Computed values

PbZnTi4C2 [P-6m2] | PBEsol (remark: doubtful: it includes the strain energy of another functional's geometry) | formation energy -0.6 eV per atom
PtVS2Se2 [P2/m] | PBE+D3(BJ) | formation energy -0.5 eV per atom
Hg2TiO4 [I4/mmm] | PBE | formation energy -1.2 eV per atom
GeSi4C5 [R3m] | WC (remark: doubtful: it includes the strain energy of another functional's geometry) | formation energy 0.4 eV per atom
Nb3Co2Ni2Si5 [Pmm2] | MACE-MPA-0 (machine-learned potential) | formation energy -0.3 eV per atom
TaHfS2Se2 [P3m1] | LDA (remark: doubtful: it includes the strain energy of another functional's geometry) | formation energy -1.2 eV per atom
MoSnS4 [Imma] | r²SCAN (remark: doubtful: it includes the strain energy of another functional's geometry) | formation energy -0.5 eV per atom
W6Ta [Fmmm] | r²SCAN (remark: doubtful: it includes the strain energy of another functional's geometry) | formation energy 0.0 eV per atom
KHClF [Ima2] | PBEsol | formation energy -1.8 eV per atom
Zn2NiAu [Fm-3m] | r²SCAN (remark: doubtful: it includes the strain energy of another functional's geometry) | formation energy -0.2 eV per atom
MoP [P63/mmc] | PBE | formation energy -0.7 eV per atom
Cu2ClI [R-3m] | MACE-MPA-0 (machine-learned potential) | formation energy -0.1 eV per atom
AlScIn2N4 [I-4] | MACE-MPA-0 (machine-learned potential) | formation energy -0.7 eV per atom
TaBaSbO6 [F-43m] | PBEsol | formation energy -2.5 eV per atom
Hg2SeTe [R-3m] | PW91 (remark: doubtful: it includes the strain energy of another functional's geometry) | formation energy 0.0 eV per atom
Sn2Cu3Mn3 [P-6m2] | PBE | formation energy 0.1 eV per atom
CsCl-type LiCl | r²SCAN | formation energy -1.8 eV per atom [measured: LiCl (Fm-3m): formation enthalpy -408.3 kJ/mol (at 298 K)]
Ti3B2Si [P63/mmc] | PBE | formation energy -0.4 eV per atom
ZrLu3S4 [Pm-3m] | SevenNet-0 (machine-learned potential) | formation energy -1.7 eV per atom
LiCs2AsBr6 [P4/mmm] | PET-MAD-S 1.6 (machine-learned potential) | formation energy -1.5 eV per atom
NbW2MoSe8 [Imm2] | optB88-vdW (remark: doubtful: it includes the strain energy of another functional's geometry) | formation energy -0.6 eV per atom
TiHfPb2O6 [Pmm2] | MACE-MPA-0 (machine-learned potential) | formation energy -2.6 eV per atom
CrCuTe2 [P-4m2] | SevenNet-0 (machine-learned potential) | formation energy -0.1 eV per atom
In8Se3S [P3m1] | MACE-MPA-0 (machine-learned potential) (remark: doubtful: it includes the strain energy of another functional's geometry) | formation energy -0.3 eV per atom
Co3Hf3Ge2Si [P-6] | PET-OMat-S (machine-learned potential) | formation energy -0.7 eV per atom
Ti2S3Te [P3m1] | optB88-vdW (remark: doubtful: it includes the strain energy of another functional's geometry) | formation energy -1.2 eV per atom
NiCdRbF6 [Imma] | PBE+U | formation energy -2.4 eV per atom
GeSi3O8 [C2] | LAK (remark: doubtful: it includes the strain energy of another functional's geometry) | formation energy -2.7 eV per atom
GaAl2BBi4 [P3m1] | SevenNet-0 (machine-learned potential) | formation energy 0.3 eV per atom
Nb3S5Se, sheet | PET-OMAD-S (machine-learned potential) | formation energy -1.1 eV per atom
In2AlP2As [P3m1] | LAK | formation energy -0.5 eV per atom
Cr2Te3 [P-31c] | r²SCAN (remark: doubtful: it includes the strain energy of another functional's geometry) | formation energy -0.4 eV per atom